With rev-vdW-DF2, we obtain for CdSiAsCl (P3m1) (at 6 GPa) an atomic volume of 22.6 Å^3/atom.
Calculations on half-Heusler YPdBi (F-43m) with DFT-PBE yield a density of 8.812 g/cm^3, a mean nearest-neighbour distance of 2.914 angstrom, a unit cell dimension a of 6.730 angstrom and an average nearest-neighbor distance at the 4-coordinate Y site of 2.914 angstrom. In the lab, YPdBi (F-43m) shows a = 6.639 Å (300 K, powder X-ray diffraction).
Calculations on HfTiSi4 (F222) with DFT-PBE yield an atomic volume of 15.3 Å^3/atom.
Calculations on BN (Fmm2) with GW (G₀W₀@PBEsol) yield a calculated E_gap of 4.92 eV. Measurements on BN (phase not stated) find a band gap of 6.4 eV (300 K, indirect).
Calculations on InGaP2 (P3m1) with SevenNet-l3i5 (machine-learned potential) yield a heat of formation of -0.29 eV atom⁻¹.
Calculations on Mn3Fe2RuAs3 (Amm2) (+1.6% uniaxial strain parallel to [100]) with DFT-PBE yield a near-Fermi-level density of states (DOS, window half-width ≈ 0.2 eV) of 0.446 states/eV per atom, a spin polarisation near the Fermi level of -46.64 %, a highest spin moment of any atom of 3.168 μB, an elastic strain energy of 0.813 meV/atom and a uniaxial normal stress (compression negative) of 1.320 GPa.
With r2SCAN+rVV10, we obtain for SnWO5 (Pmn21) a calculated E_gap of 1.08 eV.
Calculations on Zn3Bi2S2Cl8 (C2/m) with PBE+D3 (remark: doubtful: it includes the strain energy of another functional's geometry) yield a heat of formation of -0.96 eV atom⁻¹.
With PET-OMat-S (machine-learned potential), we obtain for orthorhombic MgGeN2 (Pna21) (+3% uniaxial strain along [010]) an elastic strain energy of 6.228 meV/atom and a uniaxial normal stress (compression negative) of 5.329 GPa.
Calculations on CsSnBrI2 perovskite (P4/mmm) with DFT-PBE yield a calculated E_gap of 0.35 eV. In the lab, CsSnBrI2 (phase not stated) shows an optical gap of 1.37 eV (Tauc plot).
Calculations on LaB2C2 (P4/mbm) (+1.5% uniaxial strain parallel to [110]) with DFT-r2SCAN yield a near-Fermi-level density of states (DOS, window half-width ≈ 0.2 eV) of 0.180 states/eV per atom.
With DFT-PBE, we obtain for NbP (I4_1md) ((001) biaxial strain, ε = +1%) an elastic strain energy of 3.295 meV/atom and a mean biaxial stress (tension positive) of 3.291 GPa.
Calculations on ZrPdNi2Si4 (Pm) (+4.5% biaxial strain in the (001) plane) with PET-OMat-S (machine-learned potential) yield an atomic volume of 14.5 Å^3/atom.
Calculations on Sr2TiSnO6 (I4/m) (-0.8% uniaxial strain parallel to [100]) with MACE-MPA-0 (machine-learned potential) (remark: without LO-TO splitting) yield a highest-frequency Γ mode without LO–TO splitting of 747 cm-1.
Calculations on In4S3Se3 (R32) (-2.4% biaxial strain in the (10-10) plane) with DFT-PBE yield an atomic volume of 24.3 Å^3/atom.
Calculations on Hf3ZrO8 (P-4m2) with PBE0@PBE yield a calculated E_gap of 7.10 eV.
With DFT-PBE, we obtain for a two-dimensional structure of WSTe (remark: doubtful) an E_vac − E_CBM of 3.09 eV.
With DFT-PBE, we obtain for GeSi5N8 (Pm) (-1.5% uniaxial strain parallel to [010]) a longest N bond length in the first coordination shell of 1.844 angstrom and a mean transverse strain ε_trans of 0.272 %.
Calculations on Bi5AsSe3Te3 (P3m1) with RPBE+D3 (remark: doubtful: the gap is so narrow that the bands may be inverted) yield an electron effective mass of 0.27 m_e.
Calculations on ZnSnO3 (C2/m) with MACE-MPA-0 (machine-learned potential) yield a compression modulus of 121 GPa.
Calculations on IrCoAl4 (Cmmm) ([100] axis strained by +1.5%, remaining dimensions unchanged) with AM05 yield a calculated E_gap of 0.00 eV.
Calculations on face-centered cubic Pt with PBE+SOC yield a near-Fermi-level density of states (DOS, window half-width ≈ 0.2 eV) of 1.581 states/eV per atom and a mean carrier speed at the Fermi energy of 4.054 10⁵ m/s.
Calculations on YGaAl2N4 (P-42m) with DFT-PBEsol yield a lowest zone-center optical phonon frequency (negative if imaginary) of 169.4 cm-1, a ⟨ε∞⟩ of 6.043, a polarization-averaged long-wavelength refractive index of 2.458 and a linear birefringence (e-ray index minus o-ray index) of 0.035.
Calculations on cubic perovskite SrNbO3 (Pm-3m) (-1.5% uniaxial strain along [110], other dimensions held) with WC (remark: doubtful) yield a near-Fermi-level density of states (DOS, window half-width ≈ 0.2 eV) of 0.242 states/eV per atom.
With DFT-PBEsol, we obtain for Cs2Tl2BrCl5 (I4mm) (-3.6% uniaxial strain along [100]) a unit cell dimension c of 11.33 angstrom, a density of 4.509 g/cm^3, a mean nearest-neighbour distance of 2.872 angstrom, a smallest first-neighbour distance of thallium of 2.599 angstrom, a longest Tl bond length in the first coordination shell of 3.058 angstrom and a mean transverse strain ε_trans of 1.510 %.
With DFT-PBEsol, we obtain for NiAsS (Immm) a near-Fermi-level density of states (DOS, window half-width ≈ 0.2 eV) of 0.352 states/eV per atom.
With SevenNet-l3i5 (machine-learned potential), we obtain for Ba2AgSb (Fm-3m) (remark: without LO-TO splitting) a highest-frequency Γ mode without LO–TO splitting of 73 cm-1.
With PW91, we obtain for Na3NbO8 (I-42m) (-1% biaxial strain in the (001) plane) an electron effective mass of 2.43 m_e.
Calculations on NiCu5 (C2/m) ((001) biaxial strain, ε = +1%) with WC yield a near-Fermi-level density of states (DOS, window half-width ≈ 0.2 eV) of 0.425 states/eV per atom.
Calculations on Mg2TiSiO6 (R3) (-1.2% uniaxial strain parallel to [0001]) with DFT-PBEsol yield a mean transverse strain ε_trans of 0.210 %.
With SevenNet-0 (machine-learned potential), we obtain for Cr2Nb2C3Si (P3m1) a heat of formation of -0.29 eV atom⁻¹.
With DFT-PBEsol, we obtain for Mn3AgN (P-4m2) ((001) biaxial strain, ε = -2%) a calculated E_gap of 0.00 eV.